{"formula": "B2 Cd1 Li2", "sg": "P-6m2", "xc": "linear response in r²SCAN", "electron-phonon coupling λ": 0.57}
{"formula": "O1 Zr3", "sg": "R-3c", "xc": "linear response in PBEsol", "electron-phonon coupling λ": 0.22}
{"formula": "Ac2 Bi1 Te1", "sg": "R-3m", "xc": "linear response in PBEsol", "electron-phonon coupling λ": 0.27}
{"formula": "Ba1 Mg2", "sg": "Fd-3m", "xc": "linear response in PBEsol", "electron-phonon coupling λ": 0.88}
{"formula": "Rh1 Ti2", "sg": "I4/mmm", "xc": "linear response in PBEsol", "electron-phonon coupling λ": 0.16}
{"formula": "Sc2ZrC2", "sg": "R-3m", "xc": "linear response in PBEsol", "electron-phonon coupling λ": 0.18}
{"formula": "YIrC", "sg": "P213", "xc": "linear response in PBEsol", "electron-phonon coupling λ": 0.50}
{"formula": "Ge3 Zr5", "sg": "P63/mcm", "xc": "linear response in r²SCAN", "electron-phonon coupling λ": 0.27}
{"formula": "LiC", "sg": "Cmcm", "xc": "linear response in PBEsol", "electron-phonon coupling λ": 0.58}
{"formula": "Mo1 Tc1 Zr2", "sg": "Fm-3m", "xc": "linear response in r²SCAN", "electron-phonon coupling λ": 0.84}
{"formula": "LiRhIn2", "sg": "Fm-3m", "xc": "linear response in PBEsol", "electron-phonon coupling λ": 0.35}
{"formula": "Hg1 Nb3 Ti1", "sg": "I4mm", "xc": "linear response in PBEsol", "electron-phonon coupling λ": 0.98}
{"formula": "Ir1 Lu2 Rh1", "sg": "Fm-3m", "xc": "linear response in PBEsol", "electron-phonon coupling λ": 0.07}
{"formula": "K7 Rb1 Sn1 Zn1", "sg": "P3m1", "xc": "linear response in PBEsol", "electron-phonon coupling λ": 0.14}
{"formula": "Ba1 Cu2", "sg": "P6/mmm", "xc": "linear response in PBEsol", "electron-phonon coupling λ": 0.22}
{"formula": "B2 Ir3 Sm1", "sg": "P6/mmm", "xc": "linear response in r²SCAN", "electron-phonon coupling λ": 0.87}
{"formula": "Ba1 Pd1 Sn3", "sg": "I4mm", "xc": "linear response in PBEsol", "electron-phonon coupling λ": 0.33}
{"formula": "In1 Pb1", "sg": "R-3m", "xc": "linear response in r²SCAN", "electron-phonon coupling λ": 1.68}
{"formula": "Ge2 Ir2 La1", "sg": "I4/mmm", "xc": "linear response in PBEsol", "electron-phonon coupling λ": 0.26}
{"formula": "Cd1 Hg1", "sg": "P4/mmm", "xc": "linear response in PBEsol", "electron-phonon coupling λ": 0.96}
{"formula": "S3 Sc2 Y1", "sg": "P63/mmc", "xc": "linear response in PBEsol", "electron-phonon coupling λ": 0.50}
{"formula": "In1 Nb1 Ti2", "sg": "Fm-3m", "xc": "linear response in PBEsol", "electron-phonon coupling λ": 0.40}
{"formula": "La2 Mg1", "sg": "I4/mmm", "xc": "linear response in PBEsol", "electron-phonon coupling λ": 0.97}
{"formula": "Hf1 N3 Zr2", "sg": "R-3m", "xc": "linear response in PBEsol", "electron-phonon coupling λ": 0.53}
{"formula": "ScMg6In3B8", "sg": "P-6m2", "xc": "linear response in r²SCAN", "electron-phonon coupling λ": 0.50}
{"formula": "Lu1 Pd2 Sn1", "sg": "Fm-3m", "xc": "linear response in PBEsol", "electron-phonon coupling λ": 0.74, "experiment": "electron–phonon coupling constant = 0.58 (polycrystal, by McMillan's formula, inverted McMillan formula from Tc and the Debye temperature)"}
{"formula": "Hf3 Tc2 Zn1", "sg": "P-3m1", "xc": "linear response in r²SCAN", "electron-phonon coupling λ": 0.25}
{"formula": "H1 Mo2 N1", "sg": "R-3m", "xc": "linear response in PBEsol", "electron-phonon coupling λ": 0.72}
{"formula": "La3 Sb2 Te1", "sg": "Immm", "xc": "linear response in PBEsol", "electron-phonon coupling λ": 0.19}
{"formula": "C3 Nb1 Ti2", "sg": "P63/mmc", "xc": "linear response in PBEsol", "electron-phonon coupling λ": 0.74}
{"formula": "TaNb2Ge", "sg": "P42/mmc", "xc": "linear response in r²SCAN", "electron-phonon coupling λ": 1.47}
{"formula": "AgSe2", "sg": "Pa-3", "xc": "linear response in PBEsol", "electron-phonon coupling λ": 0.69}